Relaxed structures from a DFT study of AlAs (F-43m) with Si on 1.56% of the Al sites (3.4×10²⁰ cm⁻³); periodic array of neutral dopants, at the undoped r2SCAN lattice

They can include metastable forms, forms that only their symmetry keeps from distorting, and reference structures, such as a clean host or a free molecule. Many lattices were held, and may come from another functional.

A doped cell (63 Al, 64 As and 1 Si atoms), relaxed in r2SCAN on the undoped crystal's lattice:
128
Lattice="0 11.3574 11.3574 11.3574 0 11.3574 11.3574 11.3574 0" pbc="T T T"
Si 0 0 0
Al 5.679 5.679 -0.002
As 1.39 1.39 1.39
As 4.251 4.251 1.42
As 7.107 7.107 1.42
As 9.968 9.968 1.39
As 4.251 1.42 4.251
As 1.42 4.251 4.251
As 7.098 4.259 4.259
As 4.259 7.098 4.259
As 9.937 7.107 4.251
As 7.107 9.937 4.251
As 12.777 9.937 4.267
As 9.937 12.777 4.267
Al 5.679 -0.002 5.679
Al -0.002 5.679 5.679
Al 5.679 5.679 5.679
Al 11.359 5.679 5.679
Al 8.519 8.519 5.68
Al 5.679 11.359 5.679
Al 11.357 11.357 5.687
Al 14.195 14.195 5.68
As 7.107 1.42 7.107
As 4.259 4.259 7.098
As 9.937 4.251 7.107
As 1.42 7.107 7.107
As 7.098 7.098 7.098
As 12.776 7.098 7.098
As 4.251 9.937 7.107
As 9.937 9.937 7.099
As 15.616 9.939 7.098
As 7.098 12.776 7.098
As 12.778 12.778 7.099
As 9.939 15.616 7.098
Al 8.519 5.68 8.519
Al 5.68 8.519 8.519
Al 11.358 8.519 8.519
Al 8.519 11.358 8.519
Al 14.196 11.356 8.519
Al 11.356 14.196 8.519
Al 17.035 14.195 8.519
Al 14.195 17.035 8.519
As 7.107 4.251 9.937
As 12.777 4.267 9.937
As 4.251 7.107 9.937
As 9.937 7.099 9.937
As 15.616 7.098 9.939
As 7.099 9.937 9.937
As 12.777 9.938 9.938
As 18.448 9.937 9.937
As 4.267 12.777 9.937
As 9.938 12.777 9.938
As 15.616 12.778 9.937
As 7.098 15.616 9.939
As 12.778 15.616 9.937
As 9.937 18.448 9.937
As 9.968 1.39 9.968
As 1.39 9.968 9.968
Al 5.679 5.679 11.359
Al 11.357 5.687 11.357
Al 8.519 8.519 11.358
Al 14.196 8.519 11.356
Al 5.687 11.357 11.357
Al 11.357 11.357 11.357
Al 17.028 11.357 11.357
Al 8.519 14.196 11.356
Al 14.196 14.196 11.358
Al 19.873 14.199 11.382
Al 11.357 17.028 11.357
Al 14.199 19.873 11.382
As 9.937 4.267 12.777
As 7.098 7.098 12.776
As 12.778 7.099 12.778
As 4.267 9.937 12.777
As 9.938 9.938 12.777
As 15.616 9.937 12.778
As 7.099 12.778 12.778
As 12.777 12.777 12.777
As 18.448 12.777 12.777
As 9.937 15.616 12.778
As 15.616 15.616 12.776
As 12.777 18.448 12.777
Al 14.195 5.68 14.195
Al 11.356 8.519 14.196
Al 17.035 8.519 14.195
Al 8.519 11.356 14.196
Al 14.196 11.358 14.196
Al 19.873 11.382 14.199
Al 5.68 14.195 14.195
Al 11.358 14.196 14.196
Al 17.032 14.201 14.201
Al 22.69 14.199 14.199
Al 8.519 17.035 14.195
Al 14.201 17.032 14.201
Al 19.871 17.04 14.201
Al 11.382 19.873 14.199
Al 17.04 19.871 14.201
Al 14.199 22.69 14.199
As 9.939 7.098 15.616
As 7.098 9.939 15.616
As 12.778 9.937 15.616
As 9.937 12.778 15.616
As 15.616 12.776 15.616
As 12.776 15.616 15.616
As 18.456 15.617 15.617
As 15.617 18.456 15.617
Al 14.195 8.519 17.035
Al 11.357 11.357 17.028
Al 8.519 14.195 17.035
Al 14.201 14.201 17.032
Al 19.871 14.201 17.04
Al 17.036 17.036 17.036
Al 14.201 19.871 17.04
Al 19.871 19.871 17.032
As 9.937 9.937 18.448
As 12.777 12.777 18.448
As 15.617 15.617 18.456
As 18.456 18.456 18.456
Al 14.199 11.382 19.873
Al 11.382 14.199 19.873
Al 17.04 14.201 19.871
Al 14.201 17.04 19.871
Al 19.871 17.032 19.871
Al 17.032 19.871 19.871
Al 22.69 19.873 19.873
Al 19.873 22.69 19.873
Al 14.199 14.199 22.69
Al 19.873 19.873 22.69
